First-principles data

In₂SbSe (#166) | PET-OMat-S (machine-learned potential) | incompressibility 48 GPa
As₂Ga₂InN (#44) | r²SCAN | density of states within about 0.2 eV of the Fermi energy 0.045 states/eV per atom
NNbTa (#129) | GGA-PBEsol | ΔEf -0.84 eV atom⁻¹
H₆LiMnTl₂ (#164) | HSE12s | maximum spin magnetic moment on a single atom 1.802 μ_B
AlFeH₆Na (#149), (0001)-plane biaxial strain: -1.5% | GGA-PBEsol | average volume per atom 8.8 Å^3/atom
C₆H₁₄S₅ (#5), external pressure of 3 GPa | rVV10 | average electron effective mass 1.05 mₑ
Cs₆F₂O₈STe (#216), (111)-plane biaxial strain: +3% | HSE | computed E_gap 4.07 eV
F₆SrV (#225), in the unit cell of SrMoF₆ | r2SCAN+SOC | net spin moment 0.12 μB per atom
InLa₂Pt₄Si₃ (#115), (001)-plane biaxial strain: -1% | r²SCAN | perpendicular strain ε⊥ along the (001) normal 1.235 %
C₆H₄ClNO₂ (#2), external pressure of 1.5 GPa | M08-HX | computed E_gap 6.82 eV
TiZr₇ (#71) | GGA-PBEsol | average volume per atom 21.5 Å^3/atom
Mo₃Ni₂W₃ (#99), under +3% shear between [001] and [110] | HSE | computed E_gap 0.00 eV
Bi₂CdKMgNa (#25) | HSEsol | computed direct band gap 0.162 eV
Hf₄S₆Se₄Sn (#156), external pressure of 0.5 GPa | rev-vdW-DF2 | average volume per atom 23.0 Å^3/atom
Cu2SnTe3 (Imm2), +1.5% biaxial strain in the (010) plane | r²SCAN | average volume per atom 29.3 Å^3/atom
Cd4MgZnSe4Te2 (Pmm2), at 3 GPa | HSE | unit cell dimension a 4.286 Å | b-axis length 4.306 Å | c 18.21 Å | calculated density 5.488 g cm⁻³ | ⟨dNN⟩ 2.590 Å | average nearest-neighbor distance at the 4-coordinate Zn site 2.547 Å
Co₃Ru₂ (#123) | MACE-MPA-0 (machine-learned potential) | average volume per atom 12.1 Å^3/atom
FeCo2Pd (P3m1) | DFT-LDA | element-resolved orbital moment for the most magnetic element 0.095 μ_B
Pt₃Se₄ (#12) | HSE12s | average volume per atom 20.0 Å^3/atom
Al₇CaMgSr (#115), external pressure of 2 GPa | GGA-PBEsol | density of states within about 0.4 eV of the Fermi energy 0.278 states/eV per atom
Ta2Al3 (Cmcm), at 15 GPa | GGA-PBEsol | density of states within about 0.2 eV of the Fermi energy 0.547 states/eV per atom
Al7As3Sb4 (R3m) | DFT-LDA (remark: doubtful: it includes the strain energy of another functional's geometry) | ΔEf -0.27 eV atom⁻¹
BaCrF₆ (#225) | SCAN+rVV10 | average volume per atom 21.2 Å^3/atom; vs experimental value: BaCrF6 (R-3m): volume 13.83 Å³/atom (diffraction)
Hg₂RbScTe₄ (#23) | HSE | computed direct band gap 2.371 eV | hole effective mass (harmonic mean over directions) 1.357 mₑ
HfSSe₉Ta₄ (#160) | r2SCAN+rVV10 | density of states within about 0.4 eV of the Fermi energy 0.548 states/eV per atom
Pd₅Ti₃ (#123) | GGA-PBEsol | ΔEf -0.63 eV atom⁻¹
SiSn (P3m1) | r²SCAN | unit cell dimension a 4.235 Å | c 13.99 Å | calculated density 4.489 g cm⁻³ | ⟨dNN⟩ 2.542 Å | shortest distance between tin and a neighbouring atom 2.598 Å
C2F6S (P21/m) | GW (G0W0 from HSE06) | computed direct band gap 9.324 eV
hexagonal WO3 (P6/mmm) | PET-OMat-S (machine-learned potential) | average volume per atom 15.7 Å^3/atom; vs experimental value: volume 14.99 Å³/atom (diffraction)
AgPt₂Sc₃ (#123) | MACE-MPA-0 (machine-learned potential) | average volume per atom 18.7 Å^3/atom
N₂SSeTeY₄ (#2), P-1 ordering, 80% unlike pairs | HSE | computed E_gap 2.18 eV
Mg5ZnSTe5 (P3m1) | r2SCANh | computed direct band gap 2.586 eV